Simulation summary

Within r2SCAN0, rhombohedral K₃B₆O₁₀Cl in R3m is found to have a cell volume per atom of 13 Å³/atom. Measurements on it find a volume of 12.91 Å³/atom (293 K, diffraction).
Within r²SCAN, c-BN is found to have a ΔH_f of -1.3 eV per atom. Experimentally, it has a formation enthalpy of -266.9 kJ/mol (powder, 298.15 K, fluorine bomb calorimetry).
hexagonal P4O10 in R3c was studied in r2SCAN0, where its cell volume per atom equals 17 Å³/atom. As measured, it has a volume of 14.59 Å³/atom (diffraction).
Within MS2, α-GeTe in R3m is found to have a calculated minimum direct band gap of 0.47 eV.
Within DFT-LDA, monoclinic MnPS₃ in C2/m is found to have a lattice constant a of 6.284 Å, a length of lattice vector b of 9.317 Å, a c-axis lattice parameter of 6.073 Å and a unit-cell angle β of 110.77 deg. In experiments on it, a = 6.077, b = 10.524, c = 6.796 Å (on the paper's own axes).
orthorhombic perovskite TbFeO₃ was studied in B3LYP, where its lattice constant a equals 5.648 Å, its length of lattice vector b equals 7.699 Å and its c-axis lattice parameter equals 5.341 Å. Experimentally, it has a = 5.598, b = 7.642, c = 5.329 Å (powder XRD, on the paper's own axes).
Within r²SCAN, hcp Tc is found to have a longitudinal wave velocity v_l of 6.57 km/s, a transverse sound velocity v_t of 3.39 km/s and a Θ_D of 464 K. As measured, it has a longitudinal speed of sound of 6220 m/s, or 6.22 km/s (hcp, polycrystal, 298 K), a transverse speed of sound of 3270 m/s, or 3.27 km/s (hcp, polycrystal, 298 K) and a Debye temperature of 422 K (hexagonal).
Within r2SCAN+rVV10, alpha-Sr3(PO4)2 in R-3m is found to have a single-crystal elastic constant C33 of 217 GPa, a single-crystal elastic constant C44 of 52.0 GPa and a single-crystal elastic constant C66 of 50.8 GPa.